Simulation summary

Ga2TeSe [R3m, no. 160], 2D sheet, thickness 1 layer
functional: HSE06@PBE
remark: doubtful
ionization energy: 5.44 eV

ZrMgLi2O4 (100) [I-4m2, no. 119], 4.2 Å thick film
functional: DFT-r2SCAN
ionization energy: 5.54 eV

CuPt-ordered GaInSb2 (11-20), 4.5 Å thick film
functional: DFT-PBEsol
ionization energy: 4.84 eV

Cd2ZnTe3 [I-4m2], (100) surface, 4.5 Å film
functional: DFT-PBEsol
ionization energy: 5.30 eV

Cd2Hg3Se2Te3 [Imm2], (100) surface, 6.8 Å film
functional: DFT-PBE
ionization energy: 4.95 eV

Sn3MgO4 [Amm2, no. 38], 2D sheet, thickness 1 layer
functional: LAK
remark: doubtful
ionization energy: 5.56 eV

Rb2S, (111) slab, ca. 9 Å thick
functional: DFT-r2SCAN
ionization energy: 2.98 eV

BP [P63/mmc], sheet, 1 layer
functional: vdW-DF-cx
ionization energy: 5.17 eV

In3PSb2 [Imm2], (010) surface, 6.7 Å film
functional: HSEsol
ionization energy: 5.23 eV

zinc-blende CdSe (110), 13.1 Å thick film
functional: DFT-r2SCAN
ionization energy: 6.00 eV
experimental value: CdSe (phase not stated): ionisation energy 6.62 eV (single crystal, (110) face, 1x1 surface)

Si3C (100) [Pmn21, no. 31], 6.7 Å thick film
functional: DFT-r2SCAN
ionization energy: 4.84 eV

ZrHf2S6 [C2/m, no. 12], 2D sheet, 2-layer
functional: HSE06@PBE
ionization energy: 6.87 eV

AlInPSb (11-20) [P3m1, no. 156], 8.6 Å thick film
functional: HSEsol
ionization energy: 5.58 eV

tiemannite (HgSe), (110) slab, 6.5 Å thick film
functional: PBEsol+D3
ionization energy: 5.21 eV
experimental value: HgSe (F-43m): ionisation energy 5.8 eV (photoelectric threshold)

BiSb3Se2Te4 [Pm, no. 6], 2D sheet, thickness 1 layer
functional: HSE06@PBE
remark: doubtful
ionization energy: 5.08 eV

Cd2SrP2, (0001) slab, about 15 Å thick, orientation given in the ordered crystal's axes, with magnesium in place of the outermost cadmium
functional: DFT-PBEsol
ionization energy: 3.86 eV

CrCl3 [C2/m], sheet, 2 layers
functional: rev-vdW-DF2
ionization energy: 6.72 eV

Ga2In3PAs4 (100) [Imm2, no. 44], 8.4 Å thick film
functional: DFT-PBE
ionization energy: 4.91 eV

Al3GaN4 (11-20) [P3m1, no. 156], 7.8 Å thick film
functional: PBE+D4
ionization energy: 5.70 eV

TiZrO4 (010) [Pc, no. 7], 14.9 Å thick film
functional: DFT-HSE06
ionization energy: 8.20 eV

TiHfO4 (100) [P-421m, no. 113], 7.1 Å thick film
functional: DFT-PBEsol
ionization energy: 7.60 eV

PdCdO2 (110) [Pmna, no. 53], 5.3 Å thick film
functional: HSEsol
ionization energy: 6.22 eV

HgCdTe2 (11-20) [R3m, no. 160], 6.9 Å thick film
functional: DFT-HSE06
ionization energy: 5.49 eV

SnSb2Te4 [R-3m, no. 166], 2D sheet, thickness 1 layer
functional: DFT (LDA)
ionization energy: 5.12 eV

SiO2, (010) slab, ca. 9 Å thick
functional: DFT-HSE06
ionization energy: 7.71 eV

Cs2BrCl (11-20) [R-3m, no. 166], 10.0 Å thick film
functional: DFT-PBEsol
ionization energy: 5.36 eV

NbYO4 (001) [P2/c, no. 13], 10.5 Å thick film
functional: PBE0@PBE
ionization energy: 8.78 eV

AlSc3N4 (010) [C2/m, no. 12], 4.7 Å thick film
functional: HSEsol
ionization energy: 4.03 eV

SiGeO4 (100) [Cmmm, no. 65], 9.2 Å thick film
functional: DFT-PBE
ionization energy: 7.79 eV

MoV2O8, 2D sheet
functional: DFT-PBE
remark: doubtful
ionization energy: 8.41 eV

As3Sb3Se4Te5, 2D sheet
functional: r²SCAN+rVV10
remark: doubtful
ionization energy: 4.81 eV

alpha-GeSe [Pnma], sheet, 2 layers
functional: PBE+rVV10L
ionization energy: 4.53 eV
experimental value: GeSe (orthorhombic (GeS-type, Pnma)): ionisation energy 5.47 eV (photoemission)